Simulation summary

Compound & Symmetry & Case & Functional & Remark & Result & measured \\
\hline
NaScO$_{2}$ (sodium scandium oxide) & #141 & external pressure of 6 GPa & HSE06 & - & calculated energy gap 5.33 eV & - \\
C15 Laves phase BaPd$_{2}$ & #227 & - & PET-OMat-S (machine-learned potential) & - & shear modulus (VRH average) 25.81 GPa; E$_{Hill}$ 68.92 GPa; stiffness matrix element C11 96.47 GPa; stiffness matrix element C12 56.10 GPa; stiffness matrix element C44 30.43 GPa; ν$_{H}$ 0.335 & - \\
SrNi2P2 & Immm & - & PBE & - & magnetic moment per atom 0.00 μB per atom & - \\
Al$_{2}$AsP & #166 & - & PBEsol & - & basal-plane resistivity scaling figure of merit (ρ$_{0λ}$) 13.28 10⁻¹⁶ Ω m²; product of resistivity and electron mean free path along the c direction 15.96 10⁻¹⁶ Ω m² & - \\
AlGaN$_{2}$ (aluminum gallium nitride) & #156 & - & PBEsol & - & θ$_{D}$ from elastic constants 727.8 K & - \\
SnZnO$_{2}$ (tin zinc oxide) & #99 & - & MS2 & - & calculated direct gap E$_{g}$,dir 1.876 eV & - \\
omega-phase titanium & - & -0.8% (11-20) biaxial strain & PBEsol & - & average DOS within approximately ±0.2 eV of the Fermi level 0.968 states/eV per atom; energy difference ΔE with respect to the unstrained lattice 1.661 meV atom⁻¹; avg. in-plane stress (+ = tension) -1.912 GPa & - \\
hexagonal zinc monosulfide & - & - & PBEsol & - & energy difference ΔE with respect to the zincblende phase 2.76 meV atom⁻¹ & - \\
CKOP & #160 & - & LDA & - & hole effective mass (harmonic mean over directions) 1.345 m0 & - \\
vacancy-ordered double perovskite caesium hexachlorogermanate & #225 & - & PBE & - & total (electronic + ionic) dielectric constant 6.2 & - \\
AgNSe$_{3}$ & #161 & - & PBE & - & enthalpy of formation 0.43 eV atom⁻¹ & - \\
LaInSb & I41md & - & r²SCAN+rVV10 & - & average DOS within approximately ±0.2 eV of the Fermi level 0.359 states/eV per atom & - \\
Ga-Al compound GaAl & #166 & - & MACE-MPA-0 (machine-learned potential) & - & shear modulus (VRH average) 16.47 GPa; E$_{Hill}$ 45.86 GPa; total-energy difference E − E_Aem2 -54.47 meV atom⁻¹; ν$_{H}$ 0.392; polycrystalline longitudinal elastic wave velocity v$_{l}$ 4.477 km s⁻¹; polycrystalline transverse sound velocity 1.885 km s⁻¹ & - \\
Cd$_{4}$Hg$_{2}$SSe$_{5}$ & #156 & uniaxial [0001] strain of -1% & r2SCAN & - & volume 28.5 Å³ per atom & - \\
InGaSe$_{3}$ (indium gallium selenide) & #12 & - & PBEsol & - & enthalpy of formation -0.41 eV atom⁻¹ & - \\
ZrTiN2O & Cc & -1% biaxial strain in the (001) plane & LDA & - & calculated energy gap 1.58 eV & - \\
HgMg$_{3}$S$_{2}$Se$_{2}$ & #156 & (11-20) biaxial strain, ε$_{∥}$ = -3%, ε$_{⊥}$ = 0 & LDA & - & calculated energy gap 1.11 eV & - \\
ThB6 & Pm-3m & +1.6% biaxial strain in the (001) plane & PBEsol & without LO-TO splitting & highest optical phonon frequency at Γ 1309 cm⁻¹ & - \\
Bi$_{2}$GeTe$_{4}$ & - & sheet & r2SCAN & - & valence band maximum below the vacuum level 5.37 eV & - \\
A15 trivanadium silicide & - & - & PBEsol & - & theoretical density 5.977 g cm⁻³; mean nearest-neighbor separation 2.393 Å; lattice parameter a 4.650 Å; average distance from the V site to its 14 nearest neighbors 2.702 Å & density = 5.7 g/cm³ (A15), a = 4.722 Å (A15) \\
SrBi$_{2}$O$_{4}$ (strontium bismuth oxide) & - & sheet, isotropic in-plane strain of +0.75% & PBE & - & electron affinity χ 1.94 eV & - \\
ZrS2 & P42/nmc & - & PBEsol & - & theoretical density 4.293 g cm⁻³; mean nearest-neighbor separation 2.538 Å; lattice parameter a 4.369 Å; cell length c 6.296 Å; average distance from the S site to its 2 nearest neighbors 2.538 Å & ZrS2 (C6 (CdI2 type), P-3m1): density = 3.87 g/cm³ (298 K) \\
MnGaF$_{5}$ (manganese gallium fluoride) & #63 & - & PBE+U & - & lattice parameter a 3.792 Å; b lattice parameter 10.24 Å; cell length c 9.839 Å & - \\
AgGa3 & Cmmm & - & PBEsol & - & average DOS within approximately ±0.2 eV of the Fermi level 0.356 states/eV per atom; mean magnitude of the group velocity on the Fermi surface 11.34 10⁵ m/s & - \\
MnZnSe$_{2}$ (manganese zinc selenide) & #156 & -0.8% (11-20) biaxial strain & AM05 & - & volume 24.2 Å³ per atom & - \\
SrCu$_{2}$N$_{2}$ (strontium copper nitride) & #10 & -1.5% (010) biaxial strain & PBEsol & - & average DOS within approximately ±0.2 eV of the Fermi level 0.711 states/eV per atom; energy difference ΔE with respect to the unstrained lattice 4.043 meV atom⁻¹; avg. in-plane stress (+ = tension) -3.091 GPa & - \\
Pt-Al compound PtAl$_{4}$ & #68 & - & PBEsol & - & average DOS within approximately ±0.2 eV of the Fermi level 0.363 states/eV per atom & - \\
Ga4AlN5 & I-4m2 & - & MS2 & - & calculated direct gap E$_{g}$,dir 1.981 eV & Al0.2Ga0.8N (alloy, wurtzite, P63mc): band gap = 3.88 eV (film, 295 K, optical transmission) \\
TaSe$_{2}$ (tantalum(IV) selenide) & - & sheet & CHGNet 0.3.0 (machine-learned potential) & - & mean in-plane stiffness (2D Young's modulus) 33.33 N/m & - \\
Ge$_{3}$Si$_{2}$Sn & #44 & uniaxial [001] strain of -0.5% & SevenNet-0 (machine-learned potential) & without LO-TO splitting & highest optical phonon frequency at Γ 336 cm⁻¹ & - \\
YZr2Ni3Al3 & Imm2 & -1.2% biaxial strain in the (001) plane & PBE & - & lattice parameter a 7.045 Å; b lattice parameter 11.94 Å; cell length c 7.067 Å; theoretical density 5.902 g cm⁻³; mean nearest-neighbor separation 2.586 Å; minimum first-shell coordination distance d$_{min}$ of Ni 2.430 Å & - \\
N$_{2}$PV$_{6}$ & #149 & - & LDA & - & volume 11.3 Å³ per atom & - \\